In the lab, unstrained MgO4W (P2/c) shows a band gap of 4.95 eV (77 K, excitation threshold of thermally stimulated luminescence).
Q: What does r²SCANh give for monoclinic MgO4W (+1% biaxial strain in the (001) plane)?
A: The calculated direct gap E_g,dir is 4.787 eV.

Task: estimate the PBEsol result for Ga2N5Sc3 in R-3m, no. 166.
Answer: heat of formation -1.28 eV/atom

Task: estimate the MS1 result for Na3Ca3AsSb2 in P-62m.
Answer: mean atomic volume 28.0 Å³/atom

Task: estimate the PBEsol+DMFT result for LaTiPt2Ge2 in P-3m1 (on the lattice of LaScPt2Ge2).
Answer: largest long-lived d-shell local moment in the paramagnetic state 0.308 μ_B, highest instantaneous on-site magnetic moment of the d electrons 1.603 μ_B and m*/m_band 1.165

Task: estimate the PET-OMat-S (machine-learned potential) result for Al4AsIn3P6 in R3m, no. 160 (remark: without LO-TO splitting).
Answer: highest phonon wavenumber at q = 0 (without LO–TO splitting) 446 cm-1

Q: What does r2SCAN give for CdKSb in P4/nmm, no. 129 (remark: doubtful: it includes the strain energy of another functional's geometry)?
A: The heat of formation is -0.52 eV/atom.

Task: estimate the r2SCAN result for Mn3BiI3 in Pm (on the lattice of Zn3BiI3).
Answer: total magnetic moment per atom 2.13 μB per atom

Task: estimate the PBEsol result for Sc5In3N8 in R-3m.
Answer: m_h* (harmonic average over directions) 0.404 m₀, G_VRH 121.0 GPa, Young's modulus (Voigt–Reuss–Hill average) 302.2 GPa, elastic modulus C11 397.8 GPa and elastic modulus C12 113.0 GPa

Task: estimate the PBEsol result for Ca2CuP2Pd in P-6m2, no. 187.
Answer: mean atomic volume 18.7 Å³/atom

Task: estimate the optPBE-vdW result for PdCu2 in I4/mmm.
Answer: density of states within about 0.2 eV of the Fermi energy 0.269 states/eV per atom and mean magnitude of the group velocity on the Fermi surface 8.651 10⁵ m/s

Task: estimate the r2SCAN result for CaCu2SiS4 in I-42m.
Answer: calculated direct gap E_g,dir 2.302 eV

Q: What does r2SCAN give for NiPdZn2 in P4/mmm, no. 123?
A: The lowest zone-centre optic mode frequency (negative when imaginary) is 114.7 cm-1.

Task: estimate the SevenNet-0 (machine-learned potential) result for AuCd-type NbPt.
Answer: lowest zone-centre optic mode frequency (negative when imaginary) 62.62 cm-1

Q: What does MS-B86bl give for Fe2Nb9Ru in C2/m, no. 12?
A: The calculated energy gap is 0.00 eV.

Task: estimate the PBEsol result for C8Ge3Mo2Ti3 in P3m1, no. 156 (on the lattice of Ti3Mo2Si3C8) (remark: without LO-TO splitting).
Answer: highest phonon wavenumber at q = 0 (without LO–TO splitting) 764 cm-1

Task: estimate the WC result for Ba2LaNbO6 in R-3 (+0.8% biaxial strain in the (0001) plane).
Answer: calculated direct gap E_g,dir 3.232 eV